Computed values

crystal & symmetry & system & measured & functional & remark & result \\
\hline
ordered Sb2S1.5Te1.5 & C2/m & - & - & PBE+D3(BJ) & - & shear modulus (Hill average) 20.07 GPa; Young's modulus (Hill average) 50.52 GPa; Poisson's ratio (Hill average) 0.259; longitudinal speed of sound in a polycrystal 3.297 km/s; transverse speed of sound in a polycrystal 1.881 km/s; elastic Debye temperature 204.3 K \\
GeSiCSn & R3m & - & - & PET-OMat-S (machine-learned potential) & - & volume 19.0 Å³ per atom \\
AgMnPO4 & P-1 & - & - & r2SCAN & - & magnetic moment 0.00 μB per atom \\
Al3Ga3PAs5 & P3m1 & - & - & LDA & - & electron effective mass 0.09 electron masses \\
BiNbLi2O6 & R-3 & - & - & PBE & - & lattice constant a 5.267 Å; lattice constant c 14.48 Å; density 5.896 g/cm³; mean distance to the nearest neighbour 1.985 Å; shortest distance from O to its first shell of neighbours 1.964 Å; longest distance from O to its first shell of neighbours 2.141 Å \\
Al2GaN3 & C222 & at 5 GPa & - & r2SCAN & - & longest distance from Ga to its first shell of neighbours 1.938 Å; change in volume -2.279 % \\
1T-hafnium disulfide & - & - & band gap 2.0 eV (1T layered) & GW (G₀W₀@LDA) & - & calculated band gap 1.81 eV \\
PbGeCSi & Pm & +1.5% biaxial strain in the (001) plane, other dimensions held & - & PBEsol & - & energy relative to the unstrained cell 3.121 meV/atom; mean in-plane stress, positive in tension 1.504 GPa \\
NaCl-type rubidium hydride & - & +0.75% biaxial strain in the (001) plane & unstrained RbH (Fm-3m): volume 27.35 Å³/atom (298 K, diffraction) & PBEsol & - & volume 26.1 Å³ per atom \\
Al3FeLu2 & R-3m & - & - & r2SCAN+rVV10 & - & formation energy -0.45 eV per atom \\
ordered Mo0.5W0.5S2 & - & nanosheet, +4.5% uniaxial strain in its plane, at right angles to a shortest lattice vector, other dimensions held & - & GFN1-xTB (tight binding) & - & hole mass (harmonic mean over directions) 0.976 m_e; energy relative to the unstrained cell 17.10 meV/atom; uniaxial stress, positive in tension 3.816 N/m \\
zirconium silicate & F-43m & - & ZrSiO4 (zircon, tetragonal, I41/amd): highest zone-centre phonon 1008 cm⁻¹ (Raman spectroscopy) & PBE & without LO-TO splitting & highest zone-center phonon 1034 cm⁻¹ \\
PrLaCl6 & P-6 & +2.4% biaxial strain in the (0001) plane & - & r2SCAN & - & largest spin moment on one atom 1.856 μB \\
ordered TiNiGe0.25Si0.75 & Pm & - & - & PBEsol & - & volume 13.0 Å³ per atom \\
low cristobalite (silica) & - & - & volume 14.36 Å³/atom (301 K, diffraction) & MACE-MPA-0 (machine-learned potential) & - & volume 15.5 Å³ per atom \\
Al2InN3 & P3m1 & - & - & HSE06 & - & calculated band gap 2.21 eV \\
FePdCo2 & I4/mmm & -2.4% biaxial strain in the (001) plane & - & r2SCAN & - & strain normal to the (001) plane 2.870 % \\
3C-germanium carbide & - & -2% biaxial strain in the (001) plane & - & r2SCAN & - & energy relative to the unstrained cell 12.56 meV/atom; mean in-plane stress, positive in tension -8.277 GPa \\
In2MnSnTe4 & I-42m & - & - & rSCAN & - & largest spin moment on one atom 4.166 μB \\
ordered ZnS0.4Se0.6 & I-4m2 & +1.5% biaxial strain in the (100) plane & - & PBE & - & lattice constant c 28.50 Å; density 4.607 g/cm³; mean distance to the nearest neighbour 2.429 Å; shortest distance from S to its first shell of neighbours 2.391 Å; longest distance from S to its first shell of neighbours 2.410 Å; strain normal to the (100) plane -0.993 % \\
Al3YN4 & Cmmm & +3% biaxial strain in the (001) plane & - & GW (G₀W₀@PBE) & - & calculated band gap 2.70 eV \\
trigonal tellurium & P3_121 & +1% biaxial strain in the (0001) plane & unstrained Te (P3121): volume 33.99 Å³/atom (diffraction) & PBEsol & - & volume 32.1 Å³ per atom \\
CuPt-ordered GaP0.5As0.5 & - & +3% uniaxial strain along [0001] & - & PBEsol & without LO-TO splitting & highest zone-center phonon 343 cm⁻¹ \\
SnWO5 & Cm & at 2.5 GPa & - & revTPSS & - & calculated band gap 2.27 eV \\